First-principles data

[r2SCAN+rVV10] ordered GeS0.25Se0.75 [Pm]: calculated widest gap in the density of states around E_F = 1.112 eV, calculated electronic gap between occupied and empty levels = 1.112 eV; vs experiment: GeS0.25Se0.75 (alloy, Pnma): band gap 1.27 eV (nanostructure, diffuse reflectance)
[DFT-r2SCAN] Ca4AgCuN2 [Amm2], (010) facet, 8.8 Å thick film: average distance from each atom to its closest neighbor = 2.365 Å, slab thickness between the outermost nuclei = 7.458 Å, shortest nearest-neighbor distance = 2.186 Å